According to PBEsol, NbO2F (P4/mmm) has a volume of 15 Å3/atom.

As measured, Ga2O3 (C2/m) at ambient pressure has a volume of 10.44 Å³/atom (273 K, diffraction). At the PBEsol level, α-Ga2O3 (15 GPa) shows a volume of 9 Å3/atom.

At the MACE-MPA-0 (machine-learned potential) level, Ga2NAs (Cm) shows a volume of 17 Å3/atom.

According to PBE, Nb2S5 (I4/mmm) has a volume of 35 Å3/atom.

At the PBE level, Cu2CoAl (P-3m1) (-0.75% uniaxial strain along [0001]) shows a volume of 12 Å3/atom.

In the lab, Pt3Pb (Pm-3m) shows a volume of 16.71 Å³/atom (diffraction). At the PBE level, L12 Pt3Pb shows a volume of 18 Å3/atom.

According to LAK, Fe3GaN (Pm-3m) (remark: doubtful: a missing or small moment may come from starting with too little spin, or none) has a volume of 10 Å3/atom.

According to PBEsol, PbZnS2 (Cm) has a volume of 24 Å3/atom.